Simulation summary

DFT-HSE06 run on trigonal BaSr₂GeBr₂ [P3̄m1] finished: computed minimum vertical gap between the valence and conduction bands = 0.92 eV
DFT-HSE06 run on cubic Sn₂BrF₃ [P2₁3] finished: computed minimum vertical gap between the valence and conduction bands = 4.10 eV
DFT-HSE06 run on cubic Cs₂LiInCl₆ [Fm3̄m] finished: computed minimum vertical gap between the valence and conduction bands = 4.33 eV
DFT-HSE06 run on monoclinic Li₂B₂O₅ [C2] finished: computed minimum vertical gap between the valence and conduction bands = 7.01 eV
DFT-r2SCAN run on yavapaiite-type BaZr(PO₄)₂ finished: computed minimum vertical gap between the valence and conduction bands = 5.01 eV
DFT-HSE06 run on CsNa2Sb [Fm-3m] finished: computed minimum vertical gap between the valence and conduction bands = 1.47 eV
DFT-HSE06 run on tetragonal ordered AgBr₀.₅Cl₀.₅ [P4/mmm] finished: computed minimum vertical gap between the valence and conduction bands = 4.16 eV
DFT-HSE06 run on alpha-GaGeTe finished: computed minimum vertical gap between the valence and conduction bands = 0.89 eV
DFT-HSE06 run on RbTl2BSe3 [P21/m] finished: computed minimum vertical gap between the valence and conduction bands = 1.70 eV, computed band-gap energy (incl. SOC) = 1.48 eV
DFT-r2SCAN run on monoclinic MoO₃ [Cc] finished: computed minimum vertical gap between the valence and conduction bands = 2.68 eV [expt.: MoO3 (orthorhombic alpha-MoO3, Pnma): smallest direct gap = 3.2 eV (nanostructure, diffuse reflectance spectroscopy)]
DFT-HSE06 run on (NF4)(HF2) [I-4m2] finished: computed minimum vertical gap between the valence and conduction bands = 5.34 eV
DFT-HSE06 run on monoclinic ordered Cs₀.₄Li₀.₆I [C2/m] finished: computed minimum vertical gap between the valence and conduction bands = 4.96 eV
DFT-HSE06 run on Sr2HgWO6 [Fm-3m] finished: computed minimum vertical gap between the valence and conduction bands = 4.08 eV, mass density = 7.55 g cm⁻³, energy relative to competing phases = 206 meV/atom
DFT-r2SCAN run on tetragonal CsPbHgF₃ [P4mm] finished: computed minimum vertical gap between the valence and conduction bands = 2.03 eV
DFT-HSE06 run on Rb2SnP2 [Ibam] finished: computed minimum vertical gap between the valence and conduction bands = 2.27 eV
DFT-HSE06 run on trigonal SrPb₂Cl₆ [P31m] finished: computed minimum vertical gap between the valence and conduction bands = 4.11 eV
DFT-HSE06 run on monoclinic Ca(SCN)₂ [C2/m] finished: computed minimum vertical gap between the valence and conduction bands = 4.12 eV
DFT-HSE06 run on Rb2CaBiI [P4/nmm] finished: computed minimum vertical gap between the valence and conduction bands = 1.87 eV
DFT-HSE06 run on rhombohedral AsPS₃ [R3m] finished: computed minimum vertical gap between the valence and conduction bands = 1.22 eV
DFT-HSE06 run on Pb3InPSe3 [R3m] finished: computed minimum vertical gap between the valence and conduction bands = 0.84 eV
r2SCAN+rVV10 run on cubic BeSO₄ [P4̄3n] finished: computed minimum vertical gap between the valence and conduction bands = 7.42 eV
r2SCAN+rVV10 run on rhombohedral PbHgSnTe₃ [R3m] finished: computed minimum vertical gap between the valence and conduction bands = 0.73 eV
HSE06+D3 run on trigonal Ba₅O₄(OH)₂ [P3̄m1] finished: computed minimum vertical gap between the valence and conduction bands = 3.58 eV, mass density = 5.45 g cm⁻³, energy relative to competing phases = 46 meV/atom
DFT-r2SCAN run on tetragonal LiSrP [P4/nmm] finished: computed minimum vertical gap between the valence and conduction bands = 1.22 eV